{"compound": "alpha-Ga2O3(0001)", "system": "9.0 Å film", "method": "HSE06@PBE", "theoretical minimum vertical band gap [eV]": 4.632, "measured": "bulk Ga2O3 (corundum, R-3c): smallest direct gap 5.32 eV"}
{"compound": "V2O5", "space_group": "P21/c", "method": "HSE06+D3(BJ)", "theoretical minimum vertical band gap [eV]": 3.608, "measured": "V2O5 (Pmmn): smallest direct gap 2.3 eV (powder, diffuse reflectance)"}
{"compound": "HfPt2S3Se3", "space_group": "Cm", "system": "sheet, 2 layers", "method": "HSE06+D3", "theoretical minimum vertical band gap [eV]": 1.567}
{"compound": "TeSe2", "space_group": "C2/m", "system": "2D slab, 2 layers", "method": "HSE06+D3", "theoretical minimum vertical band gap [eV]": 2.184, "harmonic mean of the directional hole effective masses [m_0]": 0.329}
{"compound": "WN2", "space_group": "P6422", "system": "(10-11) surface, 7.9 Å film", "method": "DFT (PBEsol)", "theoretical minimum vertical band gap [eV]": 0.521}
{"compound": "AgIBr2", "space_group": "C2/m", "system": "(100) surface, 7.4 Å film", "method": "r2SCAN meta-GGA", "theoretical minimum vertical band gap [eV]": 0.988}
{"compound": "In5P3Sb2(100)", "space_group": "C2", "system": "9.7 Å film", "method": "HSE06 hybrid DFT", "theoretical minimum vertical band gap [eV]": 1.600}
{"compound": "Sb4SeTe5", "space_group": "P2/m", "system": "sheet, 1 layer", "method": "r²SCAN+rVV10", "theoretical minimum vertical band gap [eV]": 0.978}
{"compound": "NaO2Cl(100)", "space_group": "C2/c", "system": "14.5 Å film", "method": "HSE06 hybrid DFT", "theoretical minimum vertical band gap [eV]": 4.542}
{"compound": "Na2PtS2", "space_group": "Cmc2_1", "method": "HISS", "theoretical minimum vertical band gap [eV]": 3.411}
{"compound": "BeZnS2(010)", "space_group": "Pmn2_1", "system": "14.5 Å film", "method": "HSE12s", "theoretical minimum vertical band gap [eV]": 4.042}
{"compound": "WMoS4", "space_group": "Cmm2", "method": "HSE06+D3(BJ)", "theoretical minimum vertical band gap [eV]": 2.179, "measured": "Mo0.5W0.5S2 (alloy, P63/mmc): smallest direct gap 1.86 eV (300 K, A exciton transition energy, exciton binding not added)"}
{"compound": "Si2CGe(110)", "space_group": "Fmm2", "system": "9.7 Å film", "method": "HSE06 hybrid DFT", "theoretical minimum vertical band gap [eV]": 0.896}
{"compound": "Pb2CdSe2Te", "space_group": "Immm", "method": "HSE06 hybrid DFT", "theoretical minimum vertical band gap [eV]": 1.438}
{"compound": "GaAlNP(11-20)", "space_group": "P3m1", "system": "5.2 Å film", "method": "DFT (PBEsol)", "theoretical minimum vertical band gap [eV]": 1.234}
{"compound": "Mg2Cd3SSe4", "space_group": "R3m", "method": "HISS", "theoretical minimum vertical band gap [eV]": 2.409, "harmonic mean of the directional hole effective masses [m_0]": 0.449}
{"compound": "Cd3SSe2(10-10)", "space_group": "P6_3mc", "system": "11.0 Å film", "method": "r2SCAN meta-GGA", "theoretical minimum vertical band gap [eV]": 1.596}
{"compound": "RbTlAu2I4(001)", "space_group": "I222", "system": "4.3 Å film", "method": "HISS+SOC", "theoretical minimum vertical band gap [eV]": 3.914}
{"compound": "orthorhombic FeS2", "method": "HSE06 hybrid DFT", "theoretical minimum vertical band gap [eV]": 2.790}
{"compound": "LiBa2CuP2", "space_group": "P-6m2", "system": "(11-20) surface, 10.7 Å film", "method": "HSE06 hybrid DFT", "theoretical minimum vertical band gap [eV]": 1.341}
{"compound": "Ba2Y2O5", "space_group": "C2/m", "system": "(010) surface, 6.4 Å film", "method": "HSE06 hybrid DFT", "theoretical minimum vertical band gap [eV]": 3.223}
{"compound": "Mg2AgAlSe4", "space_group": "I-42m", "method": "HSE06 hybrid DFT", "theoretical minimum vertical band gap [eV]": 2.947}
{"compound": "InGa3Te2Se2", "space_group": "Cm", "system": "sheet, 2 layers", "method": "HSE06+D3", "theoretical minimum vertical band gap [eV]": 1.269}
{"compound": "HfZrTi2S8", "space_group": "C2/m", "method": "rev-vdW-DF2", "theoretical minimum vertical band gap [eV]": 0.317}
{"compound": "TiSn2Pt2Se10", "space_group": "C2/m", "system": "sheet, 2 layers", "method": "r²SCAN+D3(BJ)", "theoretical minimum vertical band gap [eV]": 0.678}
{"compound": "Y4N2STe2", "space_group": "C2/m", "method": "MS1", "theoretical minimum vertical band gap [eV]": 1.364}
{"compound": "Ag2HgI4", "space_group": "I-42m", "system": "(101) surface, 5.7 Å film", "method": "HSE06 hybrid DFT", "theoretical minimum vertical band gap [eV]": 3.010, "measured": "Ag2HgI4 (I-4): band gap 2.45 eV (nanostructure, diffuse reflectance)"}
{"compound": "Ge4Si", "space_group": "C2/m", "method": "rev-vdW-DF2", "theoretical minimum vertical band gap [eV]": 0.512, "measured": "Si0.2Ge0.8 (hexagonal (lonsdaleite, 2H) random alloy, P63/mmc): band gap 0.57 eV (nanostructure, 4 K, photoluminescence)"}
{"compound": "PdTl2F6(10-10)", "space_group": "P-3m1", "system": "10.2 Å film", "method": "HSE06 hybrid DFT", "theoretical minimum vertical band gap [eV]": 3.744}
{"compound": "InGa4NAs4(11-20)", "space_group": "R3m", "system": "3.9 Å film", "method": "HISS", "theoretical minimum vertical band gap [eV]": 2.973}
{"compound": "CsK2At3(10-10)", "space_group": "P-3m1", "system": "4.5 Å film", "method": "HSE06 hybrid DFT", "theoretical minimum vertical band gap [eV]": 3.312}
{"compound": "In4P3Sb(11-20)", "space_group": "R3m", "system": "10.7 Å film", "method": "SCAN+rVV10", "theoretical minimum vertical band gap [eV]": 0.934}